DFT results

hexagonal CdSe by PBEsol+D3(BJ) => cell volume per atom 27.1 Å³/atom; vs expt.: volume 28.05 Å³/atom (diffraction)
tetragonal Sn2PbMgO6 in P4/mmm by PBE => cell volume per atom 13.8 Å³/atom
MgZnO2 in P3m1, P3m1 order with 33% unlike pairs by PBE => cell volume per atom 12.3 Å³/atom
Gd5Pd3Ni6As7 in P-6 by PBE+U => cell volume per atom 17.5 Å³/atom
Li3PS4 in I-42m by PET-OMAD-S (machine-learned potential) => cell volume per atom 19.1 Å³/atom
Sr3TiRu2O9 in Cmmm, +0.75% uniaxial strain along [100] by PBE => cell volume per atom 12.4 Å³/atom
cubic PtSb in F-43m by PET-MAD-S 1.6 (machine-learned potential) => cell volume per atom 26.9 Å³/atom; vs expt.: PtSb (P63/mmc): volume 20.10 Å³/atom (diffraction)
cubic perovskite AlYO3 in Pm-3m by r2SCAN => cell volume per atom 10.0 Å³/atom; vs expt.: AlYO3 (P63/mmc): volume 12.34 Å³/atom (diffraction)
hexagonal ReBa3H7 in P63/mmc by PBEsol => cell volume per atom 17.8 Å³/atom
tetragonal CuNi6Co in P4/mmm, -1.6% [001] uniaxial strain by MACE-MPA-0 (machine-learned potential) => cell volume per atom 11.0 Å³/atom
tetragonal AlGaTi2 in P4/mmm, +1.5% [110] uniaxial strain by MACE-MPA-0 (machine-learned potential) => cell volume per atom 16.0 Å³/atom
hexagonal CoMnSc12Te4 in P-62m, P = 6 GPa by PBEsol => cell volume per atom 19.6 Å³/atom